Simulation summary

monoclinic InSe was studied in PBE+D3(BJ), where its crystallographic density Dx equals 6.253 g/cm^3, its average nearest-neighbour interatomic distance equals 2.683 Å, its cell parameter a equals 11.85 Å, its b lattice parameter equals 4.126 Å, its lattice constant c equals 4.503 Å and its interaxial angle β in the conventional cell equals 110.8 degrees. Experimentally, InSe (phase not stated) has a density of 5.55 g/cm³.

ScBi2SbSe6 (R3m) was studied in PBE+D3(BJ), where its crystallographic density Dx equals 6.616 g/cm^3, its average nearest-neighbour interatomic distance equals 2.808 Å, its cell parameter a equals 4.026 Å, its lattice constant c equals 56.78 Å and its mean radius of the first coordination shell around the selenium site equals 2.887 Å.

Within PBE, cubic GeO2 (Pa-3) is found to have a crystallographic density Dx of 6.416 g/cm^3, an average nearest-neighbour interatomic distance of 1.948 Å, a cell parameter a of 4.767 Å and a shortest Ge–X distance (X any atom) of 1.948 Å. In the lab, GeO2 (amorphous) shows a density of 3.63 g/cm³ (290 K).

Sr3Hf2TaO9 (P-3m1) was studied in PBEsol, where its crystallographic density Dx equals 7.753 g/cm^3, its average nearest-neighbour interatomic distance equals 2.188 Å, its cell parameter a equals 5.759 Å, its lattice constant c equals 7.045 Å and its avg. NN distance at the Ta site (6 neighbors) equals 2.001 Å.

orthorhombic Ge2IrPd (Pmc21) was studied in PBE, where its crystallographic density Dx equals 11.35 g/cm^3, its average nearest-neighbour interatomic distance equals 2.493 Å, its cell parameter a equals 3.673 Å, its b lattice parameter equals 6.305 Å, its lattice constant c equals 5.611 Å and its avg. NN distance at the Pd site (10 neighbors) equals 2.764 Å.

trigonal Mg6S2Se3Te (P3m1) was studied in PBEsol, where its crystallographic density Dx equals 3.062 g/cm^3, its average nearest-neighbour interatomic distance equals 2.531 Å, its cell parameter a equals 4.190 Å, its lattice constant c equals 20.49 Å and its avg. NN distance at the Mg site (4 neighbors) equals 2.568 Å.

Within PBE, hexagonal HfSi (P63/mmc) (hexagonal wurtzite as starting point) is found to have a crystallographic density Dx of 7.161 g/cm^3, an average nearest-neighbour interatomic distance of 2.623 Å, a cell parameter a of 4.592 Å, a lattice constant c of 5.247 Å and a shortest Hf–X distance (X any atom) of 2.623 Å. Experiment gives HfSi (Pnma) a density of 10.28 g/cm³ (X-ray).

cubic Al4MgO8Zn (F-43m) (under uniaxial strain of -3% in the [001] direction) was studied in PBE, where its crystallographic density Dx equals 3.998 g/cm^3, its average nearest-neighbour interatomic distance equals 1.915 Å, its shortest Mg nearest-neighbour distance equals 1.956 Å, its longest Mg bond length in the first coordination shell equals 1.956 Å and its average lateral strain equals 1.093 %.

Within r²SCAN+D3(BJ), monoclinic Cl4Hf (P2/c) is found to have a crystallographic density Dx of 3.963 g/cm^3, a cell parameter a of 6.286 Å, a b lattice parameter of 7.318 Å, a lattice constant c of 6.168 Å, an interaxial angle β in the conventional cell of 108.9 degrees and an avg. NN distance at the Hf site (6 neighbors) of 2.468 Å. When it is measured, the density is 3.9 g/cm³ and a = 6.327, b = 7.377, c = 6.2 Å (diffraction, on the paper's own axes).

tetragonal CSi14Sn (P-42m) was studied in LDA, where its crystallographic density Dx equals 2.878 g/cm^3, its average nearest-neighbour interatomic distance equals 2.221 Å, its cell parameter a equals 5.340 Å, its lattice constant c equals 10.60 Å and its avg. NN distance at the C site (4 neighbors) equals 1.972 Å.

In2PAs (Cm) was studied in PBEsol, where its crystallographic density Dx equals 5.203 g/cm^3, its average nearest-neighbour interatomic distance equals 2.569 Å, its cell parameter a equals 14.03 Å, its b lattice parameter equals 4.233 Å, its lattice constant c equals 7.327 Å and its interaxial angle β in the conventional cell equals 100.1 degrees.

Within LDA, Sr3SnTi2O9 (P-3m1) is found to have a crystallographic density Dx of 5.740 g/cm^3, an average nearest-neighbour interatomic distance of 2.092 Å, a cell parameter a of 5.530 Å, a lattice constant c of 6.786 Å and an avg. NN distance at the Sn site (6 neighbors) of 2.013 Å.